{"compound": "CuAuSi", "space_group": "Fmmm", "method": "r2SCAN", "width of hyperbolic range [eV]": 0.00, "mean interband ε2 from 800 to 2500 nm": 25}
{"compound": "LiGeSbSe₃", "space_group": "No. 156", "method": "r2SCAN shifted to the HSE06 gap", "refractive index at 589 nm (across c)": 5.62, "refractive index at 589 nm (along c)": 4.95}
{"compound": "Tb-Ni-Sn compound TbNiSn", "space_group": "No. 62", "method": "r2SCAN", "interband ε2 (3 eV)": 12, "interband ε2 (5 eV)": 9.2}
{"compound": "C₇H₆N₂O₂S", "space_group": "No. 33", "method": "r2SCAN with spin–orbit coupling", "valence spin splitting [meV]": 0.00, "conduction spin splitting [meV]": 0.00}
{"compound": "GdOI", "space_group": "No. 129", "method": "r2SCAN+rVV10", "mean Bader charge (Gd) [e]": 2.07, "mean Bader charge (O) [e]": -1.37, "mean Bader charge (I) [e]": -0.70}
{"compound": "K6BaCl8", "space_group": "Fm-3m", "method": "r2SCAN+rVV10", "mean Bader charge (K) [e]": 0.86, "mean Bader charge (Ba) [e]": 1.56, "mean Bader charge (Cl) [e]": -0.84}
{"compound": "Sc₄CuC₂S", "space_group": "No. 187", "method": "r2SCAN", "nearest neighbours (Sc–C) [Å]": 2.30, "nearest neighbours (Sc–S) [Å]": 2.64, "nearest neighbours (Sc–Cu) [Å]": 2.79}
{"compound": "Sr-Ag-Au compound SrAg₃Au", "space_group": "No. 63", "method": "r2SCAN", "interband ε2 (3 eV)": 3.8, "interband ε2 (5 eV)": 4.0}
{"compound": "Ba-Co-Sn compound BaCo₂Sn₂", "space_group": "No. 15", "method": "HSE06", "computed band gap [eV]": 0.00}
{"compound": "Cr₉FeB₆ (chromium iron boride)", "space_group": "No. 87", "method": "r2SCAN", "mean Bader basin volume (Cr) [Å³]": 9.2, "mean Bader basin volume (Fe) [Å³]": 9.2, "mean Bader basin volume (B) [Å³]": 8.9}
{"compound": "CsTiBr₃ (cesium titanium bromide)", "space_group": "No. 12", "method": "r2SCAN+U+rVV10", "largest spin moment within a sphere [μB]": 1.67}
{"compound": "SrPtAgGa2", "space_group": "P4/nmm", "method": "r2SCAN", "absorption of a small sphere in water (400 to 700 nm) [μm²/μm³]": 27, "absorption of a small sphere in water (700 to 1350 nm) [μm²/μm³]": 5.0}
{"compound": "CaEr₂S₄ (calcium erbium sulfide)", "space_group": "No. 62", "method": "r2SCAN", "mean Bader basin volume (Ca) [Å³]": 13.6, "mean Bader basin volume (Er) [Å³]": 14.8, "mean Bader basin volume (S) [Å³]": 29.7}
{"compound": "V-Rh-Ir compound VRhIr", "space_group": "No. 63", "method": "r2SCAN", "wavelength (dip in reflectance) [nm]": 700, "reflectance (dip in reflectance) [%]": 63}
{"compound": "MgNiSn3", "space_group": "C2/m", "method": "r2SCAN", "colour CIELAB (L*)": 84, "colour CIELAB (a*)": 2, "colour CIELAB (b*)": 3, "colour CIELAB (C*)": 4}
{"compound": "NaRuO₄ (sodium ruthenium oxide)", "space_group": "No. 88", "method": "r2SCAN", "energy above hull [meV/atom]": 11, "cohesive energy [eV/atom]": 4.29, "density [g/cm³]": 3.88}
{"compound": "Zr-Fe-Ru compound Zr₄Fe₃Ru", "space_group": "No. 123", "method": "r2SCAN", "states at the Fermi level per eV per atom of its element (Zr 4d)": 0.24, "states at the Fermi level per eV per atom of its element (Fe 3d)": 0.29, "states at the Fermi level per eV per atom of its element (Ru 4d)": 0.13}
{"compound": "C₄H₁₆CoN₁₁O₃", "space_group": "No. 15", "method": "r2SCAN+rVV10", "mean Bader basin volume (Co) [Å³]": 7.7, "mean Bader basin volume (C) [Å³]": 7.9, "mean Bader basin volume (O) [Å³]": 15.1, "mean Bader basin volume (N) [Å³]": 11.7, "mean Bader basin volume (H) [Å³]": 4.6}
{"compound": "LaOsN₃ (lanthanum osmium nitride)", "space_group": "No. 14", "method": "r2SCAN", "electrons per atom (filled shells, La 5d)": 1.3, "band centre from the valence band top (filled shells, La 5d) [eV]": -4.40, "electrons per atom (filled shells, La 4f)": 0.2, "band centre from the valence band top (filled shells, La 4f) [eV]": -3.00, "electrons per atom (filled shells, Os 5d)": 5.4, "band centre from the valence band top (filled shells, Os 5d) [eV]": -5.67}
{"compound": "Ag2F5", "space_group": "P-1", "method": "r2SCAN", "mean Bader charge (Ag) [e]": 1.44, "mean Bader charge (F) [e]": -0.58}
{"compound": "Th4AsSe2S", "space_group": "P2/m", "method": "r2SCAN+rVV10", "nearest neighbours (Th–S) [Å]": 2.86, "nearest neighbours (Th–As) [Å]": 2.93, "nearest neighbours (Th–Se) [Å]": 2.96}
{"compound": "Hf3Mn2Cu", "space_group": "P4/mmm", "method": "r2SCAN", "nearest neighbours (Hf–Cu) [Å]": 2.80, "nearest neighbours (Hf–Mn) [Å]": 2.84}
{"compound": "tetragonal Rb2TeI6", "space_group": "P4/mnc", "method": "HSE06", "computed least direct gap [eV]": 2.32, "computed band gap with spin-orbit coupling [eV]": 1.76, "computed least direct gap with spin-orbit coupling [eV]": 1.99, "lab value": "optical gap = 1.46 eV (300 K, diffuse reflectance)"}
{"compound": "Nb-Mo-Mn compound Nb₄MoMn", "space_group": "No. 123", "method": "r2SCAN", "remark": "metallic, and in good metals electrons carry most of the heat", "bulk over shear modulus": 2.78, "longitudinal sound speed [km/s]": 5.86, "transverse sound speed [km/s]": 2.89, "mean sound speed [km/s]": 3.24, "Debye temperature [K]": 380, "minimum lattice thermal conductivity [W/(m K)]": 1.0}